Q: What does r2SCAN+rVV10 give for Mg4N2S (space group Fd-3m)?
A: The average volume per atom is 14.6 Å³ per atom.

Task: estimate the DFT-r2SCAN result for NiAgO2 (space group P21/m).
Answer: average volume per atom 11.8 Å³ per atom
In the lab, NiAgO2 (R-3m) shows a volume of 11.45 Å³/atom (diffraction).

Task: estimate the DFT-PBEsol result for Al5Nb2ZrMgSc (space group R-3m).
Answer: average volume per atom 17.5 Å³ per atom

Task: estimate the r2SCAN+rVV10 result for SnZnP2 (space group R-3m).
Answer: average volume per atom 22.3 Å³ per atom

Task: estimate the DFT-r2SCAN result for InZn2LiO4 (space group I4/mmm).
Answer: average volume per atom 10.1 Å³ per atom

Q: What does DFT-r2SCAN give for Ni9Fe3Mg2P7 (space group P-6)?
A: The average volume per atom is 11.7 Å³ per atom.

Task: estimate the DFT-r2SCAN result for Y3NbO7 (space group I213).
Answer: average volume per atom 13.2 Å³ per atom

Q: What does DFT-r2SCAN give for CsBa2La4Al3Ti2Ta2O22 (space group Cmcm)?
A: The average volume per atom is 13.2 Å³ per atom.

Q: What does DFT-r2SCAN give for SnNb2O6 (space group P3)?
A: The average volume per atom is 14.1 Å³ per atom.
As measured, SnNb2O6 (C2/c) has a volume of 12.87 Å³/atom (diffraction).

Task: estimate the DFT-r2SCAN result for PdMg9Si10P20 (space group I-4).
Answer: average volume per atom 20.7 Å³ per atom

Task: estimate the r2SCAN+rVV10 result for CsTi6InSnBi4 (space group R3m).
Answer: average volume per atom 26.4 Å³ per atom

Task: estimate the DFT-r2SCAN result for Al3Mn2Si (space group P4mm).
Answer: average volume per atom 12.9 Å³ per atom

Task: estimate the DFT-r2SCAN result for double perovskite WZnBa2O6.
Answer: average volume per atom 13.4 Å³ per atom
As measured, it has a volume of 13.37 Å³/atom (diffraction).

Task: estimate the DFT-HSE06 result for BeZn4O5 (space group Cmc21).
Answer: average volume per atom 10.7 Å³ per atom

Task: estimate the r2SCAN+rVV10 result for ordered Ba2AgAsSe0.5S0.5 (space group P-3m1).
Answer: average volume per atom 30.1 Å³ per atom

Q: What does DFT-r2SCAN give for ReAlO4 (space group P21/c)?
A: The average volume per atom is 9.7 Å³ per atom.